PBE gives LaNi2Si2 (space group #139) a D_calc of 6.31 g/cm^3, a ΔE vs. competing phases of -50 meV atom⁻¹, a cohesive energy of the solid of 5.35 eV atom⁻¹ and an electronic density of states at the Fermi level N(EF) of 0.77 per eV per atom.
r²SCAN+D4 gives N3S4Br (space group #11) a net magnetic moment μ of 0.0 Bohr magnetons per atom.
r²SCAN gives ZrSb (space group #63) a mean atomic volume of 24 Å³/atom.
r²SCAN linear response, Monte Carlo predicts that Pb2CrOsO6 (space group P4/mmm) has a linear-response Néel temperature TN of 570 K.
r²SCAN+U gives PbCr2O4 (space group #13) a formation enthalpy of -2.0 eV atom⁻¹.
PBEsol+U+V gives O3-NaCrO2 (space group R-3m) (element: Cr) a mean linear-response U of 6.27 eV, an average metal–ligand intersite Hubbard V from linear response of 0.95 eV and a d character of the VBM (PBEsol+U+V) of 19 %.
r²SCAN predicts that T′-La2PdO4 (space group #139) has a net magnetic moment μ of 0.0 Bohr magnetons per atom.
r²SCAN+rVV10 predicts that CrPS3 (space group #12) has a maximum on-site magnetic moment of 3.32 μ_B, a μ0M of 0.00 T and an energetic preference for ferromagnetism over the lowest-lying alternative ordering of -105 meV per magnetic atom.
r²SCAN+rVV10 predicts that AlSeCl (space group #58) (gap: G0W0, wavelength: 589, thickness: 500) has a theoretical Kane energy at the minimum direct band gap of 0.00 eV.
HSEsol predicts that CsAgCl3 (space group #139) has a net magnetic moment μ of 0.0 Bohr magnetons per atom.
r²SCAN+rVV10 predicts that Li4Cd5Bi5 (space group #160) has a formation enthalpy of -0.2 eV atom⁻¹.
PBE predicts that GdAu4Si2 (space group #65) has an incompressibility of 111 GPa.
r²SCAN predicts that Zr5RuSb3 (space group P63/mcm) has a net magnetic moment μ of 0.0 Bohr magnetons per atom.
In experiments on Mn2SiO4 (Pnma), the volume is 11.62 Å³/atom (diffraction). r²SCAN predicts that Mn2SiO4 (space group #31) has a mean atomic volume of 14 Å³/atom.
HSE06 gives SbBr4Cl (space group #63) a theoretical E_gap of 1.6 eV.
Measurements on FeO (wüstite, Fm-3m) find a density of 5.7 g/cm³. r²SCAN+U gives FeO (space group C2/c) a D_calc of 5.79 g/cm^3.
r²SCAN+rVV10 predicts that Lu3Cu3Sb4 (space group I-43d) has a mean atomic volume of 21 Å³/atom.
r²SCAN predicts that ZrTi4Be5 (space group P4/mmm) has an incompressibility of 126 GPa.
r²SCAN+U gives FeO(SO4) (space group C2/c) a D_calc of 3.42 g/cm^3.
r²SCAN predicts that NaCu3O4 (space group Pm-3n) has a degree of spin polarisation of a current flowing in the best direction of 0.0 %, a maximum altermagnetic spin splitting of 0.00 eV and an avg. altermagnetic splitting ΔE_avg of 0.000 eV.
r²SCAN+U gives Ag2VF8 (space group P-1) a D_calc of 4.21 g/cm^3, a ΔE vs. competing phases of 60 meV atom⁻¹ and an electronic density of states at the Fermi level N(EF) of 0.10 per eV per atom.
r²SCAN gives MnCr2Se4 (space group #227) a maximum on-site magnetic moment of 4.24 μ_B, a μ0M of 0.85 T and an energetic preference for ferromagnetism over the lowest-lying alternative ordering of 34 meV per magnetic atom.
r²SCAN predicts that CsNaH2 (space group P4/nmm) has an incompressibility of 14 GPa.
r²SCAN predicts that V2MoZn (space group #225) has a net magnetic moment μ of 0.0 Bohr magnetons per atom.